Calculated properties

Compound	Space group	System	Functional	Remark	Highest phonon wavenumber at q = 0 (without LO–TO splitting) [cm⁻¹]	experiment
In1 N2 Sc1	#166	under uniaxial strain of -1.5% in the [0001] direction	optB88-vdW	without LO-TO splitting	569	-
GaAlN2	P3m1	on the lattice of InAlN2	SevenNet-0 (machine-learned potential)	without LO-TO splitting	561	-
C1 Ge1 Pb2	#156	-	MACE-MPA-0 (machine-learned potential)	without LO-TO splitting	437	-
C1 Ta1	#187	same cell size and shape as WC	PET-MAD-S 1.6 (machine-learned potential)	without LO-TO splitting	556	-
Ge1 Ti1	#216	-	RPBE	without LO-TO splitting	237	-
rhombohedral Sb	-	under +2.25% shear between [0001] and [1-100]	DFT (LDA)	without LO-TO splitting	142	Sb (R-3m): highest zone-centre phonon 150 cm⁻¹ (at room temperature, by Raman spectroscopy, on crystalline antimony of 99.999% purity)
Ge1 Se1	-	freestanding sheet	DFT-PBEsol	without LO-TO splitting	236	-
MnCoNi	P3m1	-	MEAM (force field)	without LO-TO splitting	255	-
CuPt-ordered Ga2PAs	-	under biaxial strain of +1.5% in the (11-20) plane, other dimensions fixed	PET-OMat-S (machine-learned potential)	without LO-TO splitting	323	-
Ge2 W1	#139	under biaxial strain of +1% in the (100) plane, other dimensions fixed	DFT-PBE	without LO-TO splitting	251	-
ScBiSe2Te	-	sheet	PET-OMat-S (machine-learned potential)	without LO-TO splitting	241	-
Ga1 P1	#166	(11-20) biaxial strain, ε = +0.5%	DFT-PBEsol	without LO-TO splitting	453	unstrained Ga1 P1 (F-43m): highest zone-centre phonon 364.8 cm⁻¹ (far-infrared ellipsometry)
CSi9	I-4	-	GFN1-xTB (tight binding)	without LO-TO splitting	522	-
Hf2 S1 Se1 Si2	#99	under uniaxial strain of +1.5% in the [001] direction	SCAN	without LO-TO splitting	350	-
As1 In2 P1	#115	(100) biaxial strain, ε = +2%	PET-OMat-S (machine-learned potential)	without LO-TO splitting	272	-
As3 In4 P1	#215	under uniaxial strain of +0.8% in the [111] direction	PET-OMAD-S (machine-learned potential)	without LO-TO splitting	294	-
Al1 Ga4 In1 P6	#146	(0001) biaxial strain, ε = -1%	r²SCAN+D3(BJ)	without LO-TO splitting	460	-
Hf1 O6 Sr2 Zr1	#123	-	DFT-PBEsol	without LO-TO splitting	793	-
Cd2ZnCl6	-	sheet, +3.6% biaxial strain in its plane	DFT (LDA)	without LO-TO splitting	235	-
PbHgTe2	P3m1	-	PET-MAD-S 1.6 (machine-learned potential)	without LO-TO splitting	133	-
BiRuO3	R3c	-	DFT-PBEsol	without LO-TO splitting	565	-
CuPt-type InGaAs2	-	-	PET-OMat-S (machine-learned potential)	without LO-TO splitting	232	-
Cd2 Mg1 Se1 Te2	#156	-	DFT-r2SCAN	without LO-TO splitting	296	-
Fe1 Ru1	#123	under uniaxial strain of -1% in the [100] direction	SevenNet-l3i5 (machine-learned potential)	without LO-TO splitting	309	-